DFT results

## ZrTiO4 (space group No. 166)
mBJ results
computed band gap Eg: 2.83 eV
measured: ZrTiO4 (alloy, Pbcn): band gap = 3.65 eV (diffuse reflectance at room temperature)

## Sn6PAs3 (space group R-3m), at 2 GPa
DFT (r2SCAN) results
computed band gap Eg: 0.00 eV

## Ni9FeMn2 (space group No. 65), -2% biaxial strain in the (001) plane
DFT-PBEsol results
computed band gap Eg: 0.00 eV

## Zn4Mg2S3Se3 (space group No. 156)
hybrid DFT (HSE06) results
computed band gap Eg: 2.83 eV

## InNi2Zr2 (space group No. 127)
DFT-PBEsol results
computed band gap Eg: 0.00 eV

## InYN2 (space group No. 156), on the lattice of ScInN2
DFT (r2SCAN) results
computed band gap Eg: 1.35 eV

## Ag5CuSn2 (space group Pm)
PBE+D3(BJ) results
computed band gap Eg: 0.00 eV

## AlGaIn2N4 (space group No. 82)
mBJ results
computed band gap Eg: 2.00 eV

## BaCsClI2 (space group No. 47), on the lattice of CsPbClI2
revTPSS results
computed band gap Eg: 3.24 eV

## GeSi3 (space group No. 10), +1% uniaxial strain along [100], other dimensions held
GFN1-xTB (tight binding) results
remark: doubtful: the gap is so narrow that the bands may be crossed or inverted
computed band gap Eg: 0.05 eV

## Ba3NBi (space group No. 221)
DFT-PBEsol results
computed band gap Eg: 0.00 eV

## t-hafnium dioxide
GW (G0W0@LDA) results
computed band gap Eg: 6.51 eV
measured: HfO2 (phase not stated): band gap = 5.9 eV

## PbBr2 (lead dibromide) (space group No. 64)
hybrid DFT (HSE06) results
computed band gap Eg: 3.21 eV
measured: PbBr2 (Pnma): band gap = 4.1 eV (8 K, two-photon excitation spectroscopy)

## AlGa3As4 (space group No. 156), +1.2% uniaxial strain along [0001]
PBE0 results
computed band gap Eg: 1.96 eV
measured: Ga0.75Al0.25As (alloy, F-43m): band gap = 1.81 eV (film, 300 K, direct, reflectivity)

## AlIn2ScN4 (space group No. 47)
PBE0 results
computed band gap Eg: 2.58 eV

## AlInAsP (space group No. 25)
hybrid DFT (HSE06) results
computed band gap Eg: 1.83 eV

## Rh4ScY3 (space group No. 229), on the lattice of Y3ScCu4
r²SCAN+SOC results
computed band gap Eg: 0.00 eV

## In2O3 (space group P3121), +1% biaxial strain in the (11-20) plane, other dimensions held
DFT (r2SCAN) results
computed band gap Eg: 0.72 eV
measured: unstrained In2O3 (Ia-3): band gap = 2.8 eV (indirect)

## Cs4Br3Cl (space group No. 229)
HSE06@PBE results
computed band gap Eg: 5.88 eV

## Ge3Si3N8 (space group No. 5), -2% biaxial strain in the (100) plane
DFT-PBE results
computed band gap Eg: 3.06 eV

## Al4TeSeS2 (space group P3m1), on the lattice of Ga4TeSeS2
PBE0@PBE results
computed band gap Eg: 1.78 eV

## fluorite TiO2 (space group Fm-3m)
LDA+U results
computed band gap Eg: 1.71 eV
measured: TiO2 (phase not stated): band gap = 3.0 eV (bulk)

## SnHf3O8 (space group No. 38)
HSE06@PBE results
computed band gap Eg: 4.83 eV

## Na2HgI4 (space group I-4), +2% biaxial strain in the (001) plane
HSE06@PBE results
computed band gap Eg: 3.19 eV

## 2H-CuYO2, at 6 GPa
hybrid DFT (HSE06) results
computed band gap Eg: 4.07 eV
measured: CuYO2 (phase not stated) at ambient pressure: optical gap = 3.5 eV

## Ti2HfO6 (space group No. 139)
DFT (LDA) results
computed band gap Eg: 1.23 eV

## NiRb2Te2 (space group No. 71)
AM05 results
computed band gap Eg: 0.40 eV

## AgNb (space group No. 65), on the lattice of MoAg
TPSS results
computed band gap Eg: 0.00 eV

## NiTiSi2 (space group No. 123), +3% biaxial strain in the (001) plane, other dimensions held
DFT-PBE results
computed band gap Eg: 0.00 eV

## Ga2PSb (space group No. 115), +1.2% biaxial strain in the (001) plane
PW91 results
computed band gap Eg: 0.00 eV

## ScAl3O6 (space group P-3m1), at 8 GPa
DFT-PBE results
computed band gap Eg: 4.13 eV

## hexagonal dilithium peroxide (space group No. 194)
DFT-PBE results
computed band gap Eg: 2.12 eV
measured: optical gap = 3.0 eV (powder, 295 K, UV/Vis diffuse reflectance)